Simulation summary

NiTa₅ (Cmmm, No. 65) by DFT (r2SCAN) -> mean atomic volume 17 A^3/atom
Mg2SnSi2O8 (C2/m) by DFT (PBEsol) -> mean atomic volume 10 A^3/atom
Co₂Fe₃ (I4/mmm, No. 139) by PET-OMat-S (machine-learned potential) -> mean atomic volume 11 A^3/atom
SrO2 (Pnma), +1.5% biaxial strain in the (010) plane by PET-OMat-S (machine-learned potential) -> mean atomic volume 18 A^3/atom [lab value: unstrained SrO2 (I4/mmm): volume = 13.76 Å³/atom (diffraction)]
BiAsOS2 (P4/nmm) by rev-vdW-DF2 -> mean atomic volume 19 A^3/atom
MnAl6 (Cmcm), -0.8% uniaxial strain along [010] by PET-OMat-S (machine-learned potential) -> mean atomic volume 15 A^3/atom
Ni3Pd (I4/mmm), spins ferromagnetic by hybrid DFT (HSE06) (remark: doubtful) -> mean atomic volume 12 A^3/atom
CeCl₆Cs₂ (P3̄m1, No. 164) by DFT (r2SCAN) -> mean atomic volume 33 A^3/atom [lab value: volume = 32.48 Å³/atom (diffraction)]
AgCu₂Sc₄Zn (R3̄m, No. 166) by WC -> mean atomic volume 18 A^3/atom
Fe₂Ga₃Pt (P4/mmm, No. 123) by DFT (r2SCAN) (remark: doubtful: it relaxed to a cell whose proportions differ from the given one's by over 8%) -> mean atomic volume 13 A^3/atom
Cd₂Se₇Zn₅ (R3m, No. 160) by DFT (r2SCAN) -> mean atomic volume 24 A^3/atom
C₅CrMo₂Si₂ (P3m1, No. 156) by DFT (PBEsol) -> mean atomic volume 11 A^3/atom
OSeSn (P3₁, No. 144), under biaxial strain of -0.5% in the (0001) plane by DFT (r2SCAN) -> mean atomic volume 25 A^3/atom
Co2CuPtRu2Si6 (Pm) by MACE-MPA-0 (machine-learned potential) (remark: doubtful: it relaxed to a cell whose proportions differ from the given one's by over 8%) -> mean atomic volume 14 A^3/atom
CuGa₂Ti (Cmcm, No. 63) by DFT (PBEsol) -> mean atomic volume 14 A^3/atom
ZrAu2 (Cmmm) by BEEF-vdW -> mean atomic volume 19 A^3/atom
Ba₂O₉PbSrZr₂ (P3̄m1, No. 164) by DFT (r2SCAN) -> mean atomic volume 15 A^3/atom
Mn4N (Pm-3m), +0.8% uniaxial strain along [111] by DFT (LDA) -> mean atomic volume 10 A^3/atom [lab value: unstrained Mn4N (Pm-3m): volume = 11.57 Å³/atom (diffraction)]
ILiO₃ (P6₃, No. 173) by DFT (PBEsol) -> mean atomic volume 13 A^3/atom [lab value: volume = 13.44 Å³/atom (diffraction)]
TiNbCo4 (F-43m) by DFT (PBEsol) -> mean atomic volume 12 A^3/atom
Al₅RhTi₂ (C2/m, No. 12) by PET-OMat-S (machine-learned potential) -> mean atomic volume 16 A^3/atom
8H-CSi by hybrid DFT (HSE06) -> mean atomic volume 10 A^3/atom [lab value: volume = 10.34 Å³/atom (8-layer polytype, diffraction)]
As₄Ca₂Ir₃ (P4mm, No. 99), uniaxial strain ε = -1.5% along [001] by TM -> mean atomic volume 18 A^3/atom
TaPt3 (Pm-3m) by PET-OMat-S (machine-learned potential) -> mean atomic volume 16 A^3/atom [lab value: TaPt3 (Pmmn): volume = 15.39 Å³/atom (diffraction)]
PbZrPI (R3m) by MS0 -> mean atomic volume 30 A^3/atom
Fe₂TiZn (P4/mmm, No. 123) by SevenNet-0 (machine-learned potential) (remark: doubtful: it relaxed to a cell whose proportions differ from the given one's by over 8%) -> mean atomic volume 12 A^3/atom
Al₄Co₃Cu (P2/m, No. 10), uniaxial strain ε = +3.6% along [001] by PET-OMat-S (machine-learned potential) -> mean atomic volume 12 A^3/atom
Ge₂Se₃Sn₄Te₃ (P2/m, No. 10), under biaxial strain of -1% in the (001) plane by DFT (PBEsol) -> mean atomic volume 27 A^3/atom
Ir3Co (I4/mmm) by DFT (r2SCAN) (remark: doubtful) -> mean atomic volume 14 A^3/atom
SnSiO4 (P312) by DFT (r2SCAN) -> mean atomic volume 19 A^3/atom
FePt6Ni (P4/mmm), -2% biaxial strain in the (001) plane by DFT (PBEsol) -> mean atomic volume 14 A^3/atom
Bi₂GeSb₂Se₇ (P3m1, No. 156) by r2SCAN+rVV10 -> mean atomic volume 27 A^3/atom